{"formula": "Mn6C", "sg": "Cmcm", "xc": "r²SCAN+DMFT at 600 K with a fixed double counting, paramagnetic", "E_g (DMFT, paramagnetic) [eV]": 0.0, "largest instantaneous local magnetic moment along one axis from DMFT [μB]": 3.59, "largest long-time local moment (z component, paramagnetic DMFT) [μB]": 3.35}
{"formula": "RuIr", "sg": "P-6m2", "case": "(10-12) surface", "xc": "DFT-r2SCAN", "γ_surf [J/m^2]": 3.17}
{"formula": "SnS₂", "sg": "#227", "xc": "DFT-HSE06", "volume [Å^3/atom]": 23.6}
{"formula": "Ir₂La₂O₇", "sg": "#227", "xc": "DFT-r2SCAN", "E_form [eV atom⁻¹]": -2.22}
{"formula": "Y₂SiTe", "sg": "#141", "xc": "DFT-HSE06", "calculated bandgap [eV]": 0.00}
{"formula": "YZnGe", "sg": "P63/mmc", "xc": "DFT-r2SCAN", "bulk elastic modulus [GPa]": 85}
{"formula": "AuCaSb", "sg": "#194", "xc": "r²SCAN+rVV10", "magnetic moment [μ_B/atom]": 0.00}
{"formula": "CaKBO₃", "sg": "#15", "xc": "DFT-r2SCAN", "magnetic moment [μ_B/atom]": 0.00}
{"formula": "SnMgN₂", "sg": "#26", "xc": "DFT-r2SCAN", "crystallographic density D_x [g/cm^3]": 5.12, "energy above the convex hull of competing phases [meV per atom]": 5, "E_coh per atom [eV atom⁻¹]": 4.13}
{"formula": "CrCa₂O₄", "sg": "#33", "xc": "r²SCAN+U", "bulk elastic modulus [GPa]": 97}
{"formula": "CaGe₄O₉", "sg": "#5", "xc": "DFT-r2SCAN", "G-modulus [GPa]": 55, "modulus of elasticity [GPa]": 145}
{"formula": "Ag₃Sb(012)", "sg": "#59", "xc": "DFT-r2SCAN", "γ_surf [J/m^2]": 0.56}
{"formula": "ZrCa₆O₈", "sg": "#225", "xc": "DFT-r2SCAN", "G-modulus [GPa]": 73, "modulus of elasticity [GPa]": 179}
{"formula": "ferrous pseudobrookite (Ti₂FeO₅)", "xc": "DFT-HSE06", "magnetic moment [μ_B/atom]": 0.00}
{"formula": "MoThC₂", "sg": "#62", "xc": "DFT-r2SCAN", "bulk elastic modulus [GPa]": 221}
{"formula": "GaAlAsP", "sg": "R3m", "case": "(11-20) surface", "xc": "DFT-r2SCAN", "γ_surf [J/m^2]": 0.85}
{"formula": "Rh₇Y₄As₆", "sg": "#229", "xc": "DFT-r2SCAN", "bulk elastic modulus [GPa]": 148}
{"formula": "Al₄Ag₄Sc₃(100)", "sg": "#71", "xc": "DFT-r2SCAN", "E_vac − E_F [eV]": 3.55}
{"formula": "CoSc₃C₄", "sg": "#71", "xc": "DFT-r2SCAN", "volume [Å^3/atom]": 11.1, "expt.": "volume = 11.11 Å³/atom (293 K, diffraction)"}
{"formula": "Sc₆TeO₁₂", "sg": "#148", "xc": "DFT-HSE06", "calculated bandgap [eV]": 5.40}
{"formula": "Ga₃Fe₂Mn₄(112)", "sg": "#139", "xc": "DFT-r2SCAN", "remark": "perhaps lowered by a distortion", "γ_surf [J/m^2]": 1.44}
{"formula": "Na2Te2", "sg": "P63/mmc", "xc": "DFT-HSE06", "E_form [eV atom⁻¹]": -0.80, "expt.": "NaTe (phase not stated): formation enthalpy = -173.3 kJ/mol"}
{"formula": "β-SbO₂", "sg": "#15", "xc": "DFT-r2SCAN", "E_form [eV atom⁻¹]": -1.50, "expt.": "SbO2 (phase not stated): formation enthalpy = -1.568 eV/atom (298 K)"}
{"formula": "Zr₃Y₄O₁₂", "sg": "#1", "case": "no spin", "xc": "DFT-r2SCAN", "crystallographic density D_x [g/cm^3]": 5.48, "E_coh per atom [eV atom⁻¹]": 7.40}